First-principles data

NbW2O8 in Amm2, orthorhombic by PET-OMat-S (machine-learned potential) (remark: doubtful: the cell and its end members may not have kept one structure) => formation energy referenced to the Cmmm phases of W3O8 and Nb3O8 -70.72 meV atom⁻¹
cotunnite-type CaF2(010) surface, 5.5 Å slab by PBE+D3(BJ) => E_vac − E_CBM 1.77 eV
PbSnSSe(11-20) surface in R3m, rhombohedral, 6.4 Å slab by HSE06@PBE => valence band maximum below the vacuum level 4.68 eV
CuCo4AlSe8 in F-43m by SevenNet-l3i5 (machine-learned potential) => E_form -0.36 eV atom⁻¹
HfZrSe2Te2 in P2/m, I substituting for Te, 1 in 8 by PET-MAD-S 1.6 (machine-learned potential) (remark: doubtful: it includes the strain energy of another functional's geometry) => ΔE_sub -0.46 eV
Ga4Al2As5N in Pm, monoclinic, neutral missing As atom (v_As) (site 2 of 5), 24-atom simulation cell, with respect to the elemental phases by r2SCAN => E_f 3.23 eV
HgTe in F-43m, (110) surface, 4.7 Å film by HSEsol => calculated smallest direct gap 1.903 eV; vs measured: bulk HgTe (zincblende, F-43m): band gap = 0.0 eV (298 K, zero-gap, direct)
HfTiSi4 in Amm2 by PET-OMAD-S (machine-learned potential) => Hill-averaged shear modulus GH 94.18 GPa, Young's modulus (Voigt–Reuss–Hill average) 228.5 GPa
Mo3GeSi5 in Cm, monoclinic by PBE => cell volume per atom 14.0 Å3/atom
TaWMo in I4mm, (110) surface, 4.5 Å film by PBEsol => WF 4.60 eV
CsCl-type TiRu, neutral missing Ru atom (v_Ru), titanium-rich, 32 atoms/cell by LDA (remark: doubtful: it includes the strain energy of another functional's geometry) => E_f 1.65 eV
Sc2InAl2N5 in R-3m, rhombohedral by AM05 => ⟨ε∞⟩ 7.939, directionally averaged long-wavelength refractive index 2.817
GaAl3 in C2/m, (010) surface, 5.8 Å film by PBE => γ_surf 0.79 J/m^2
CuAu-ordered GaAlAs2, neutral Cu interstitial defect (Cu_i), 32-atom simulation cell, with respect to the elemental phases by PBEsol+D3(BJ) (remark: doubtful: it includes the strain energy of another functional's geometry) => E_f 1.61 eV
Na2AgSn(10-10) surface in P63/mmc, hexagonal, 4.2 Å slab by PBE => calculated band gap Eg 0.00 eV
NaLiO in P63/mmc, hexagonal, neutral missing Na atom (v_Na), 24-atom simulation cell, with respect to the elemental phases by rSCAN (remark: doubtful: it includes the strain energy of another functional's geometry) => E_f 2.79 eV
LiNbO3-type LiTaO3(11-20) surface, 5.1 Å slab by HSE06@PBE => calculated band gap Eg 5.67 eV; vs measured: bulk LiTaO3 (R3c): band gap = 4.53 eV (powder, diffuse reflectance)
TiTaSi4 in F222, orthorhombic by WC (remark: doubtful: it includes the strain energy of another functional's geometry) => E_form -0.60 eV atom⁻¹
Tl3TaS2Se2 in Fmm2, orthorhombic by MACE-MPA-0 (machine-learned potential) => cell volume per atom 30.7 Å3/atom
Zn3S2Se in P21, monoclinic, neutral missing S atom (v_S) (site 2 of 2), 24-atom simulation cell, with respect to the elemental phases by PBEsol => E_f 3.66 eV
Sn4S2TeSe, ultrathin sheet by LDA (remark: doubtful) => valence band maximum below the vacuum level 4.51 eV
alpha-ZnP2 in P43212, (001) surface, 4.6 Å film by PBEsol => γ_surf 0.61 J/m^2
SnS2(110) surface in I-42d, tetragonal, 10.2 Å slab by HSE06@PBE => E_vac − E_CBM 4.65 eV; vs measured: SnS2 (P-3m1): electron affinity = 4.16 eV (single crystal, 300 K, slight surface contamination, possible band bending, XPS and IPES)
LiSbSe2 in P21/m, monoclinic, neutral native Sb interstitial (Sb_i), 32-atom simulation cell, with respect to the elemental phases by MACE-MPA-0 (machine-learned potential) => E_f 0.49 eV
CeHfN2, (110) surface slab, thickness ≈ 7 Å, indexed as {100} in the underlying cubic cell by PBEsol => WF 1.87 eV
Ru5Pt3 in Pmm2, orthorhombic, neutral missing Ru atom (v_Ru) (site 4 of 5), 32 atoms per supercell by PBE => density of states within about 0.4 eV of the Fermi energy 1.195 states/eV per atom
ScNbB2 in Pmn21 by r2SCAN => density of states within about 0.2 eV of the Fermi energy 0.547 states/eV per atom
ZrO2 in P42/nmc, tetragonal by PET-MAD-S 1.6 (machine-learned potential) => cell volume per atom 11.3 Å3/atom; vs measured: volume = 11.13 Å³/atom (diffraction)
GeSb2S2Te2 in R3m, rhombohedral by r2SCAN+rVV10 => effective mass of electrons 0.24 mₑ
InAlPAs in P3m1, trigonal, neutral Al-on-In antisite (Al_In), 36 atoms per supercell by PBEsol => calculated largest Eg near the Fermi energy 0.898 eV, calculated electronic gap between occupied and empty levels 0.898 eV
Cu2SnS3(010) surface in Cc, monoclinic, 17.2 Å slab by PBEsol => valence band maximum below the vacuum level 4.97 eV; vs measured: Cu2SnS3 (Cc): ionisation energy = 5.18 eV (powder, photoemission yield spectroscopy)
Hf2Zr2SnS10 in P-3m1, trigonal, neutral Sn-on-Zr antisite (Sn_Zr), 45 atoms per supercell by PBE+D3(BJ) => average outward breathing displacement of the defect's nearest neighbours 0.024 Å, largest displacement magnitude among host-lattice atoms 0.028 Å